vdW-DF-C09 gives Pb2Pd (I4/mmm) an elastic Debye temperature θD of 120.9 K. As measured, Pb2Pd (I4/mcm) has a Debye temperature of 147 K (single crystal, calorimetric, normal-state low-temperature specific heat).
PBE+D3(BJ)-ATM predicts that rutile titania (P42/mnm) (-0.8% uniaxial strain along [001]) has a lowest ω_opt(Γ) (< 0 if imaginary) of 43.46 cm⁻¹, an ε∞ (isotropic average) of 7.781 and a static refractive index n(0) averaged over directions of 2.789. When unstrained TiO2 (rutile, P42/mnm) is measured, the electronic permittivity is 7.37 (weighted mean over directions) and the refractive index is 2.584 (at 618 nm).
GGA-PBE gives RhPd6Ni2Cu19 (P4mm) a cell parameter a of 3.712 angstrom and a c-axis length of 25.96 angstrom.
r2SCAN meta-GGA predicts that Mg3Pd3As4 (P-43m) (+1.6% uniaxial strain along [111]) has a N(E) within ~0.2 eV of EF of 0.521 states/eV per atom.
GGA-PBE gives SrGeTeS6 (P-31c) a relative energy vs. P312 ordering of 0.116 meV per atom.
PET-OMat-S (machine-learned potential) gives MgZn2O3 (P3m1) (+1.5% biaxial strain in the (10-10) plane, other dimensions held) an energy relative to the unstrained structure of 4.592 meV per atom and a mean in-plane stress (negative in compression) of 3.884 GPa.
PET-OMat-S (machine-learned potential) gives NaLiVO2 (Pm) an atomic volume of 13.1 Å³/atom.
DFT-LDA gives TiTaSeTe3 (P3m1) (on the lattice of WTaSeTe3) a calculated Eg of 0.00 eV.